1. cubic InGa2Sn (Fm-3m, No. 225): WC average Fermi velocity 13.02 10⁵ m/s
2. Al3BN4 (P-43m), at 1.5 GPa: RS-DDH calculated minimum direct band gap 5.156 eV
3. chalcopyrite AgGaSe2, +1.6% uniaxial strain parallel to [110]: HSE atomic volume 25 A^3/atom [expt.: unstrained AgGaSe2 (I-42d): volume = 24.26 Å³/atom (diffraction)]
4. monoclinic Zn3AsCl3 (Pm, No. 6): PET-OMAD-S (machine-learned potential) bulk modulus B 28 GPa
5. orthorhombic Hf2PtPd (Cmmm, No. 65): TM formation energy -0.8 eV atom⁻¹
6. monoclinic Rb2CdZn2O4 (C2/m, No. 12): TPSS me* 0.32 m_0
7. Mg2ScPd (F-43m): vdW-DF3-opt1 density of states N(E) averaged over approximately EF ± 0.2 eV 0.871 states/eV per atom, average Fermi velocity 3.546 10⁵ m/s
8. tetragonal MgCuZnCdSe4 (I-4, No. 82), under an applied pressure of 4 GPa: r²SCAN+D4 atomic volume 23 A^3/atom
9. Ca3Tl3SeS2Cl3 (Cm), +2% uniaxial strain along [100], other dimensions held: r²SCAN+rVV10 (remark: without LO-TO splitting) highest phonon wavenumber at q = 0 (without LO–TO splitting) 249 cm^-1
10. trigonal Ti3Pt3Pb2Si (P3m1, No. 156), at the lattice parameters of Ti3Pt3Ge2Si: DD-RSH-CAM calculated minimum direct band gap 1.567 eV
11. trigonal In3N2P (P31m, No. 157): r²SCANh calculated minimum direct band gap 0.187 eV
12. tetragonal NbPdGe (I4mm, No. 107): r²SCAN density of states N(E) averaged over approximately EF ± 0.2 eV 0.654 states/eV per atom, average Fermi velocity 3.548 10⁵ m/s, direction-averaged ωp 4.312 eV, in-plane Drude plasma frequency 4.824 eV, c-axis Drude plasma frequency 3.040 eV, orientationally averaged ρλ figure of merit 12.22 10⁻¹⁶ Ω m²